According to HSE06@PBE, Al3P2As (#156) (uniaxially strained by -0.5% along [0001]) has a calculated lowest direct band-gap energy E_dir of 2.515 eV.
As measured, unstrained CsGeCl3 (R3m) has a highest zone-centre phonon of 237 cm⁻¹ (powder, unpolarised Raman). According to rev-vdW-DF2, CsGeCl3 (cesium germanium chloride) (#221) (in the CsGeBr3 lattice) (remark: without LO-TO splitting) has a highest optical phonon frequency at Γ of 99 cm^-1.
According to SevenNet-l3i5 (machine-learned potential), Bi2RuFeO6 (R3) has a VRH shear modulus G of 37.42 GPa, an isotropic Young's modulus in the Voigt–Reuss–Hill (VRH) scheme of 100.3 GPa, an elastic stiffness c11 of 193.0 GPa, an elastic stiffness c12 of 120.2 GPa, an elastic stiffness c13 of 76.74 GPa and an elastic stiffness c33 of 100.8 GPa.
According to PET-OMat-S (machine-learned potential), VCrS4 (#65) has a mean atomic volume of 17.7 Å3/atom.
According to GGA-PBE, Ca3Fe2AlSi3 (P63/mmc) has a largest atomic spin magnetic moment of 1.680 μB.
At the GGA-PBEsol level, MoWO6 (#25) (-1.2% isotropic strain within the (001) plane) (remark: doubtful: the gap is so narrow that the bands may be crossed or inverted) shows a calculated electronic band gap of 0.14 eV.
Experiment gives unstrained BN (graphite-like, P63/mmc) a density of 2.25 g/cm³ (crystal specific gravity). Experiment gives unstrained BN (hexagonal, P63/mmc) a = 2.5, c = 6.7 Å. At the rVV10 level, BN (boron nitride) (#194) (-1% isotropic strain within the (0001) plane) shows a length of lattice vector a of 2.491 Å, a volumetric mass density of 2.297 g/cm³, an average nearest-neighbor distance of 1.438 Å, a shortest B nearest-neighbour distance of 1.438 Å, a longest B bond length in the first coordination shell of 1.438 Å and an out-of-plane strain normal to (0001) of -0.166 %.
At the GGA-PBEsol level, HfZr3O8 (P-4m2) (-1% uniaxial strain along [110]) shows a mean atomic volume of 11.0 Å3/atom.
At the GGA-PBE level, MoNbN2 (#25) shows a mean atomic volume of 10.6 Å3/atom.
According to GGA-PBE, Mo5Se6Te4 (P3m1) (remark: doubtful: it includes the strain energy of another functional's geometry) has an enthalpy of formation of -0.24 eV atom⁻¹.
According to GFN1-xTB (tight binding), NbWSSe3 (P3m1) (-3% biaxial strain in the (0001) plane) has a mean atomic volume of 17.0 Å3/atom.
According to GGA-PBEsol, a sheet of GeSb2Te4 has a VBM depth below vacuum of 4.83 eV.
According to vdW-DF-cx, Ni3FeMn2 (#47) (uniaxially strained by -1% along [100]) has a DOS within ~0.2 eV of E_F of 1.245 states/eV per atom, an electron spin polarization in an energy window around E_F of 27.59 % and a largest atomic spin magnetic moment of 2.354 μB.
At the PBE0 level, GeSi2 (C2/m) (+3.6% uniaxial strain along [100], other dimensions held) shows a calculated lowest direct band-gap energy E_dir of 2.192 eV.
According to TPSS, GaInN2 (#123) has a mean atomic volume of 11.5 Å3/atom.
According to vdW-DF-cx, Ga7CCl12 (#148) (at p = 8 GPa) has a DOS within ~0.4 eV of E_F of 0.167 states/eV per atom.
At the rev-vdW-DF2 level, SiC (P-6m2) (+2% uniaxial strain along [1-100], other dimensions held) shows a strain energy of 8.704 meV/atom and an applied uniaxial stress (σ > 0 for tension) of 10.02 GPa.
At the PBE+D3(BJ) level, InGaAlN3 (P3m1) (+3.6% uniaxial strain along [11-20], other dimensions held) shows a calculated electronic band gap of 0.69 eV.
At the GGA-PBEsol level, HfSiO4 (hafnium silicate) (#216) ([111] axis strained by -3.6%, remaining dimensions unchanged) shows a strain energy of 14.51 meV/atom and an applied uniaxial stress (σ > 0 for tension) of -5.341 GPa.
According to r²SCAN, CsSnI2Br perovskite (P4/mmm) has an average electron effective mass of 0.09 m0.
At the GGA-PBE level, Bi2Sr2O4BrCl (#38) shows a calculated electronic band gap of 3.24 eV.
According to PBE+U, Fe2Ba3O5 (#71) has a net magnetization of 0.00 μ_B/atom.
At the r²SCAN level, NbVC2 (#227) shows a mean atomic volume of 10.1 Å3/atom.
According to PW91, BiIn3 (#225) (remark: doubtful) has a mean carrier speed at the Fermi energy of 9.699 10⁵ m/s.